First-principles data

We ran GW (G0W0 from PBE) on ordered Cd₀.₂₅Zn₀.₇₅O [Amm2, no. 38] and found that its calculated smallest direct gap is 1.146 eV. Experimentally, Cd0.25Zn0.75O (alloy, P63mc) has a band gap of 2.46 eV (film, near-band-edge luminescence).
We ran DFT (PBE) on VWS₄ [P3̄m1, no. 164] and found that its density of states within about 0.4 eV of the Fermi level is 0.247 states/eV per atom, its spin polarisation near the Fermi level is -20.80 % and its largest spin moment on one atom is 0.793 μB.
We ran DFT (PBE) on β′-ZnAg [Pm-3m] and found that its density of states within about 0.2 eV of the Fermi level is 0.250 states/eV per atom and its mean Fermi velocity is 14.02 10⁵ m/s.
We ran WC on WTaTiSi₆ [P2, no. 3] (remark: doubtful: it includes the strain energy of another functional's geometry) and found that its energy of formation is -0.52 eV/atom.
When Al₃FePt₄ [P3m1, no. 156] is calculated with MACE-MPA-0 (machine-learned potential), the volume is 14.8 Å³/atom.
When ordered Sn₀.₅Ge₀.₅Se₀.₂₅Te₀.₇₅ [Cm, no. 8] (-3% strain applied along the [001] axis) is calculated with DFT (PBE), the calculated band gap is 0.21 eV.
We ran DFT (r2SCAN) on PtNi [Pm3̄m, no. 221] (under an applied pressure of 1.5 GPa) and found that its volume is 12.9 Å³/atom.
When Sn₂SrNaO₆ [Cmmm, no. 65] is calculated with MACE-MPA-0 (machine-learned potential), the volume is 13.5 Å³/atom.